| crystal | space group | case | method | remark | result | experiment |
|---|---|---|---|---|---|---|
| gadolinium silver silicide (GdAg2Si2) | I4/mmm | - | PET-OMat-S (machine-learned potential) | - | maximum zone-centre phonon frequency ω_max of the modelled cell 460.5 cm-1 | - |
| gold aluminum silicide (AuAl4Si) | P4/mmm | - | PBEsol | - | lowest zone-center optical phonon frequency (negative if imaginary) 122.7 cm-1 | - |
| manganese hafnium nitride (MnHfN2) | P3m1 | constrained to the ZnHfN2 lattice | LDA+SOC | - | electronic density of states near the Fermi level (within about 0.2 eV) 0.900 states/eV per atom; maximum local spin moment 3.164 μB; largest magnitude of the atomic orbital moment μL 0.006 μB | - |
| indium antimonide (InSb) | P4/nmm | - | LDA | doubtful | avg. Fermi velocity vF 6.428 10⁵ m/s | - |
| Co3Al2Ge | Cmmm | - | PBEsol | - | average volume per atom 11.4 Å^3/atom | - |
| wolframite InTaO4 | - | under uniaxial strain of -0.5% in the [010] direction | r2SCAN | - | average volume per atom 12.1 Å^3/atom | unstrained InTaO4 (P2/c): volume 11.98 Å³/atom (diffraction) |
| silver indium selenide (AgInSe2) | R-3m | under uniaxial strain of +0.75% in the [1-100] direction | r2SCAN | - | average volume per atom 22.6 Å^3/atom | unstrained AgInSe2 (I-42d): volume 27.27 Å³/atom (diffraction) |
| NiAs-type BaO | P63/mmc | - | PBEsol+D3(BJ) | - | average volume per atom 19.5 Å^3/atom | - |